First-principles data

Formula; Symmetry; Case; Functional; Remark; Result; measured
Sn₃PbO₈; #6; +1% biaxial strain in the (001) plane; SCAN+rVV10; -; "onset of the high-absorption region (α ≥ 10/μm) 2.532 eV; reflectance at 589 nm 18.47 %; real refractive index (589 nm) 2.465; extinction coefficient κ (λ = 589 nm) 0.294; real refractive index (193 nm) 1.971; extinction coefficient κ (λ = 193 nm) 0.654"; -
AuCuFe2O4; P-6m2; -2.4% biaxial strain in the (0001) plane; r2SCAN meta-GGA; -; computed E_gap 0.0 eV; -
Ta₅Mn₄Fe; #123; -; PET-OMat-S (machine-learned potential); without LO-TO splitting; top zone-centre optical mode 286 cm⁻¹; -
Ga₂AlPAs₂; #156; at 3 GPa; LAK; -; me* 0.38 m₀; -
Gd2C; R-3m; -3% uniaxial strain along [0001], other dimensions held; HSE06 hybrid DFT; -; "mean density of states in a window of roughly ±0.2 eV centred on EF 0.311 states/eV per atom; spin polarization around the Fermi energy 3.47 %; maximum spin magnetic moment on a single atom 7.184 μ_B; E_strain 4.436 meV/atom; σ_uniaxial (tensile > 0) -2.299 GPa"; -
carbon dioxide phase I; -; at 1.5 GPa; rVV10; -; V/N 13 Å3/atom; CO2 (Pa-3) at ambient pressure: volume 14.82 Å³/atom (150 K, diffraction)
LaVSe₄; #88; -; r2SCAN meta-GGA; -; "C13 44.14 GPa; C33 71.14 GPa; C44 15.85 GPa; polycrystalline Poisson's ratio ν (Hill average) 0.383; polycrystalline longitudinal sound velocity 3.794 km s⁻¹; transverse elastic wave velocity in the polycrystal 1.650 km s⁻¹"; -
RbFeGaF₆; #149; -; MACE-MPA-0 (machine-learned potential); -; K0 31 GPa; -
Ti₃MnPd₄; #123; -0.8% biaxial strain in the (001) plane; r2SCAN+rVV10; -; computed E_gap 0.0 eV; -
Ag8Li; P-3m1; -1.5% uniaxial strain along [0001]; DFT (PBEsol); -; V/N 16 Å3/atom; -
PuSi; F-43m; -; GAM; not the ground state; V/N 36 Å3/atom; PuSi (Pnma): volume 21.85 Å³/atom (diffraction)
ScAlTe₃; #36; -; DFT-LDA; -; computed E_gap 0.6 eV; -